Simulation summary

| Crystal | Space group | System | Theory | Remark | Result | experiment |
|---|---|---|---|---|---|---|
| B2NP | R3m, rhombohedral | under biaxial strain of +2% in the (0001) plane | HSE06@PBE | - | theoretical band gap 1.45 eV | - |
| Ru (ruthenium metal) | - | - | WC | - | electronic density of states near the Fermi level (within about 0.2 eV) 0.833 states/eV per atom; average band velocity magnitude at E_F 6.335 10⁵ m/s | - |
| Fe2Pt3Ni3 | Cmmm, orthorhombic | +3% [010] uniaxial strain, lateral dimensions fixed | DFT (PBE) | - | magnetic moment 1.22 Bohr magnetons per atom | - |
| Cu3GeO4 | Cm, monoclinic | in the unit cell of Sn3GeO4 | DFT (PBE) | - | magnetic moment 0.04 Bohr magnetons per atom | - |
| Ba2Sc4HfZrO12 | Pm, monoclinic | P = 4 GPa | HSE06 hybrid DFT | - | theoretical band gap 5.08 eV | - |
| Pb3Si3N8 | R3, rhombohedral | in the unit cell of Ge3Si3N8 | HSE06@PBE | - | theoretical minimum direct energy gap 2.567 eV | - |
| W3MoS8 | P-6m2, hexagonal | P = 2 GPa | HSE06@PBE | - | theoretical band gap 1.16 eV | Mo0.25W0.75S2 (alloy, P63/mmc): optical gap 1.9 eV (1 layer, reflectance contrast at room temperature) |
| LiGaMo2O8 | P-1 | -3.6% biaxial strain in the (010) plane, other dimensions held | r2SCAN+SOC | - | directional harmonic mean hole mass ⟨1/m_h*⟩⁻¹ 4.743 m_0 | - |
| Cd3P2 (cadmium phosphide) | P-3m1, trigonal | - | PET-MAD-S 1.6 (machine-learned potential) | - | wavenumber of the lowest-lying optical phonon at the Brillouin zone centre (negative if imaginary) 59.46 cm^-1 | - |
| Hf2ZrTiO8 | C222 | +1.2% biaxial strain in the (001) plane | DFT (PBE) | doubtful | directional harmonic mean hole mass ⟨1/m_h*⟩⁻¹ 2.050 m_0 | - |
| c-hafnia | - | P = 3 GPa | DFT (PBEsol) | - | directional harmonic mean hole mass ⟨1/m_h*⟩⁻¹ 0.707 m_0 | - |
| In4Ga2As3Sb3 | Amm2 | - | revPBE | - | theoretical band gap 0.00 eV | - |
| HfNbN2 | P-6m2 | - | DFT (PBEsol) | - | lattice parameter a 3.021 angstrom; lattice parameter c 5.493 angstrom; mass per unit volume 11.45 g/cm³; average nearest-neighbor distance 2.209 angstrom; minimum first-shell distance around Hf 2.242 angstrom; longest Hf–X distance (X = first-shell neighbor) 2.242 angstrom | - |
| Sn2RuTaO6 | Fm-3m, cubic | - | DFT (PBE) | - | magnetic moment 0.10 Bohr magnetons per atom | - |
| In6PAs2Sb3 | Pm | - | DFT (PBE) | doubtful: it includes the strain energy of another functional's geometry | ΔE_f -0.14 eV atom⁻¹ | - |
| ScAlAs2 | I41/amd, tetragonal | - | DFT (PBE) | - | ΔE_f -0.69 eV atom⁻¹ | - |
| In7P5As2 | C2, monoclinic | C2 ordering, 48% unlike pairs | DFT (PBEsol) | - | ΔE_f -0.20 eV atom⁻¹ | - |
| Nb2O5 (niobium(V) oxide) | I4/mmm, tetragonal | - | DFT (PBEsol) | - | ΔE_f -2.59 eV atom⁻¹ | Nb2O5 (phase not stated): formation enthalpy -1940 kJ/mol (298 K) |
| InSb (indium(III) antimonide) | - | biaxially strained by +3% in the (001) plane, cell otherwise fixed | r2SCAN meta-GGA | without LO-TO splitting | highest optical phonon frequency at Γ 161 cm^-1 | unstrained InSb (zincblende, F-43m): highest zone-centre phonon 179.6 cm⁻¹ (300 K, polarized micro-Raman) |
| Al3BN4 | P3m1, trigonal | - | LAK | - | theoretical minimum direct energy gap 5.104 eV | - |
| In2Ga5N7 | I-4m2, tetragonal | biaxially strained by +1.6% in the (001) plane, cell otherwise fixed | DFT (PBEsol) | - | E_strain 6.933 meV atom⁻¹; mean in-plane stress (negative in compression) 5.543 GPa | - |
| GaAl2PAs2 | I-4m2, tetragonal | - | PBE+D3 | - | m_e* 0.13 m_0 | - |
| MgBr2 | P-3m1 | on the lattice of MgCl2 | GW (G₀W₀@PBE) | - | theoretical minimum direct energy gap 6.896 eV | - |
| PbSn2O3 | P4/nmm, tetragonal | uniaxial [001] strain of -0.75% | rev-vdW-DF2 | - | volume 18.7 Å3/atom | - |
| BaCdAsF | P4/nmm, tetragonal | - | DFT-LDA | - | ΔE_f -1.99 eV atom⁻¹ | - |
| NaLiTa2O6 | R3, rhombohedral | - | SevenNet-l3i5 (machine-learned potential) | - | volume 11.7 Å3/atom | - |
| Rh3Cu3In2 | R-3m, rhombohedral | - | revPBE | doubtful: it includes the strain energy of another functional's geometry | ΔE_f -0.01 eV atom⁻¹ | - |
| YAlO3 | R-3c | -3.6% uniaxial strain along [0001] | DFT-LDA | - | E_strain 15.38 meV atom⁻¹; uniaxial stress (tension positive) -14.33 GPa | - |
| Sr2TiHfO6 | Amm2, orthorhombic | under biaxial strain of -1% in the (001) plane | PET-OMAD-S+D3(BJ) (machine-learned potential) | - | volume 12.5 Å3/atom | - |
| GaAl5P5N | Cm, monoclinic | - | GFN1-xTB (tight binding) | - | bulk modulus K 71 GPa | - |
| BaCdOS | R3m, rhombohedral | - | DFT (PBE) | - | mass per unit volume 5.473 g/cm³; average nearest-neighbor distance 2.597 angstrom; lattice parameter a 4.067 angstrom; lattice parameter c 18.92 angstrom; average distance from the Cd site to its 6 nearest neighbors 2.749 angstrom | - |
| Zn4SeO7 | F-43m, cubic | in the unit cell of Zn4TeO7 | DFT-LDA | - | bulk modulus K 111 GPa | - |